Computed values

Task: estimate the r²SCAN result for Tl4GeSb2Te (I-42m).
Answer: theoretical density 7.187 g cm⁻³, mean NN distance 2.780 Å, cell parameter a 6.617 Å, c lattice constant 13.31 Å and ⟨dNN⟩ (Tl site, 4-fold coordination) 2.876 Å

Q: What does PET-OMat-S (machine-learned potential) give for Mo2Ag2Cu (I4mm) (at 12 GPa) (remark: without LO-TO splitting)?
A: The highest-frequency Γ mode without LO–TO splitting is 246 1/cm.

Q: What does PBEsol+D3(BJ)+SOC give for wurtzite MgSe (ε_biax = -3% in the (10-10) plane)?
A: The volume per atom is 24.7 Å³/atom.

Q: What does rigid-ion Morse (force field) give for BaZrO3 (I4/mcm) (remark: doubtful)?
A: The volume per atom is 14.8 Å³/atom.
As measured, BaZrO3 (Pm-3m) has a volume of 14.73 Å³/atom (diffraction).

Task: estimate the PET-OMat-S (machine-learned potential) result for InGa5N4As2 (P1).
Answer: volume per atom 15.8 Å³/atom

Task: estimate the HSE06 result for Cs2Li4Br5Cl (I-42m) (sheared by +3.6% between the [100] and [001] axes).
Answer: theoretical band-gap energy 5.87 eV

Task: estimate the PBEsol result for LaScTa2O8 (C2).
Answer: heat of formation -3.21 eV per atom

Q: What does r²SCAN give for MoRu (P4/nmm)?
A: The volume per atom is 15.0 Å³/atom.

Q: What does r2SCAN+D3(BJ) give for WTa2S5Te (Cm)?
A: The theoretical density is 7.528 g cm⁻³, the mean NN distance is 2.462 Å, the cell parameter a is 12.96 Å, the b-axis lattice constant is 3.328 Å, the c lattice constant is 10.04 Å and the β (conventional cell) is 121.8 degrees.

Q: What does WC give for CaI2 (P42/mnm)?
A: The volume per atom is 41.3 Å³/atom.

Task: estimate the HSE06 result for InTi2C (R3m) (in the unit cell of MgTi2C).
Answer: DOS within ~0.2 eV of EF 0.256 states/eV per atom and ⟨vF⟩ 5.349 10⁵ m/s

Task: estimate the PBEsol result for CsNa2Sb (R-3m).
Answer: theoretical Eg (direct) 0.376 eV

Task: estimate the SG4 result for TiPdAl5 (P4/mmm).
Answer: DOS within ~0.2 eV of EF 0.495 states/eV per atom

Task: estimate the evGW@r2SCAN result for GaAlN2 (Cm).
Answer: theoretical band-gap energy 4.99 eV

Q: What does r²SCAN give for Zr4ZnAg3In4 (Imm2)?
A: The theoretical density is 8.279 g cm⁻³, the mean NN distance is 2.834 Å, the cell parameter a is 4.702 Å, the b-axis lattice constant is 12.71 Å, the c lattice constant is 8.141 Å and the average distance between Ag and its 11 nearest neighbours is 3.040 Å.

Q: What does PET-OMat-S (machine-learned potential) give for AgPdSn (Imm2)?
A: The heat of formation is -0.26 eV per atom.

Task: estimate the r2SCAN+rVV10 result for Ti3MoNi2 (P4/mmm).
Answer: DOS within ~0.4 eV of EF 1.015 states/eV per atom

Q: What does PBEsol give for PtSn2 (Pnnm)?
A: The lowest optical phonon frequency at Γ (imaginary shown as negative) is 54.75 1/cm.

Task: estimate the r²SCAN result for C (Fd-3m) (remark: without LO-TO splitting).
Answer: highest-frequency Γ mode without LO–TO splitting 1323 1/cm
Experimentally, C (Fd-3m) has a highest zone-centre phonon of 1332 cm⁻¹ (diamond, single crystal, Raman).

Q: What does r2SCAN+SOC give for Ta2Ru2PtCo3 (C2/m)?
A: The theoretical band-gap energy is 0.00 eV.

Q: What does PBEsol give for Ni3Sn4 (C2/m) (at 5 GPa)?
A: The DOS within ~0.2 eV of EF is 0.388 states/eV per atom.

Q: What does WC give for Na2LiP (P63/mmc) (remark: doubtful: it includes the strain energy of another functional's geometry)?
A: The heat of formation is -0.46 eV per atom.

Q: What does r²SCAN give for Ba3ZnO (Pm-3m)?
A: The heat of formation is -1.13 eV per atom.

Q: What does HSE06 give for ZrNiSi (Imma)?
A: The incompressibility is 179 GPa.